MnSn2O6 (P-421m) by a Pourbaix diagram (r2SCAN+U, with tabulated energies of ions and oxides) => largest share of its atoms other than O and H that dissolve or leave as gas at pH 0 from 1.23 to 1.8 V 33 %, volume of the solids with oxygen that it turns into where it is least stable at pH 0 from 1.23 to 1.8 V, over its own 0.7, largest driving force to decompose in water at pH 0 from 1.23 to 1.8 V 0.12 eV per atom